Simulation summary

Task: estimate the r2SCAN+D3(BJ)-ATM result for MgSb2O6 in #162.
Answer: static dielectric constant κ 9.5

Task: estimate the DFT (PBEsol) result for RbAgH2Br4 in #23 (remark: doubtful).
Answer: hole eff. mass (directional harmonic avg.) 1.699 mₑ

Q: What does DFT-LDA give for CsInTe in P3m1?
A: The effective mass of electrons is 0.64 mₑ.

Task: estimate the r2SCAN meta-GGA result for Cs3TlF4 (cesium thallium fluoride) in #160 ((0001)-plane biaxial strain: +1%) (remark: without LO-TO splitting).
Answer: highest phonon wavenumber at q = 0 (without LO–TO splitting) 215 1/cm

Task: estimate the HSE06 hybrid DFT result for K3Sc3SeS2Te3 in Cm.
Answer: calculated band gap 1.61 eV

Task: estimate the DFT (PBEsol) result for Ga2SeS2 in Cm.
Answer: frequency of the highest optical mode at Γ in the computed cell 408.9 1/cm and mixing energy relative to Ga2S3 and Ga2Se3 in the Cm structure 4.062 meV atom⁻¹

Task: estimate the DFT (PBEsol) result for Co3Ag2Ni in C2/m (remark: without LO-TO splitting).
Answer: highest phonon wavenumber at q = 0 (without LO–TO splitting) 263 1/cm

Task: estimate the r2SCAN+D3(BJ) result for NaBeSb in P63/mmc.
Answer: mean clamped-ion dielectric constant 8.714 and static refractive index n(0) averaged over directions 2.952

Task: estimate the revM06 result for Al3BN2P2 in #6.
Answer: V/N 12.9 Å3/atom

Q: What does r2SCAN+SOC give for the Ti-Nb-Mo compound TiNb2Mo3 in #38?
A: The near-Fermi-level density of states (DOS, window half-width ≈ 0.2 eV) is 0.961 states/eV per atom.

Q: What does DFT-LDA give for AgCd2GaSe4 in I-42m?
A: The bulk modulus K is 61 GPa.

Q: What does r2SCAN+D3(BJ) give for Sr3Sc2Ag2O5Se2 in #139?
A: The hole eff. mass (directional harmonic avg.) is 0.826 mₑ.

Q: What does HSE06 hybrid DFT give for LaGdCo6B4 (lanthanum gadolinium cobalt boride) in #191 (remark: doubtful)?
A: The E_f is -0.21 eV atom⁻¹.

Q: What does DFT-LDA give for HfFe5 in F-43m (at 7.5 GPa)?
A: The V/N is 11.5 Å3/atom.

Q: What does HSE06 hybrid DFT give for AlP (aluminum phosphide) in #136 ((100)-plane biaxial strain: -1.5%)?
A: The calculated smallest direct gap is 2.757 eV.
When unstrained AlP (zincblende, F-43m) is measured, the smallest direct gap is 3.62 eV (300 K, excitonic gap, photoluminescence).

Q: What does HSE06 hybrid DFT give for Li2PtO3 (lithium platinum oxide) in #12 (under an applied pressure of 5 GPa)?
A: The calculated band gap is 3.86 eV.
When Li2PtO3 (C2/m) at ambient pressure is measured, the band gap is 2.3 eV (UV-visible reflectance).

Q: What does DFT (PBEsol) give for FrNiH (francium nickel hydride) in #63 (same cell size and shape as FrPdH)?
A: The near-Fermi-level density of states (DOS, window half-width ≈ 0.2 eV) is 0.582 states/eV per atom.

Q: What does DFT (PBEsol) give for alpha-hexacelsian (BaAl2Si2O8)?
A: The E_f is -3.06 eV atom⁻¹.
Experiment gives BaAl2Si2O8 (phase not stated) a formation enthalpy of -4222.1 kJ/mol (298 K).

Task: estimate the DFT (PBEsol) result for the Ru-Cu-Al compound RuCu2Al2 in #8.
Answer: E_f -0.28 eV atom⁻¹

Q: What does r2SCAN meta-GGA give for the Ba-Mg compound Ba2Mg in #139 (same cell size and shape as Ba2Al)?
A: The calculated band gap is 0.00 eV.

Q: What does DFT (PBEsol) give for Sb2ScAlO6 in #160?
A: The Voigt–Reuss–Hill shear modulus is 41.36 GPa, the Young's modulus (Voigt–Reuss–Hill average) is 108.9 GPa, the elastic modulus C11 is 207.7 GPa, the elastic modulus C12 is 96.48 GPa, the elastic modulus C13 is 38.80 GPa and the elastic modulus C33 is 153.2 GPa.

Task: estimate the r2SCAN meta-GGA result for Co2NiCu3Zn3Al3 in #35.
Answer: E_f -0.27 eV atom⁻¹

Q: What does HISS+SOC give for Nb3N2 (niobium nitride) in #167?
A: The V/N is 12.1 Å3/atom.

Task: estimate the MACE-MPA-0 (machine-learned potential) result for the Cr-Co-Al compound Cr2CoAl3 in #123 (remark: not the ground state).
Answer: elastic modulus C44 122.7 GPa, isotropic Poisson ratio (VRH) 0.268, aggregate compressional wave velocity V_P 6.367 km s⁻¹, transverse sound velocity v_t of the polycrystalline aggregate 3.584 km s⁻¹ and Debye temperature from elastic wave velocities 503.4 K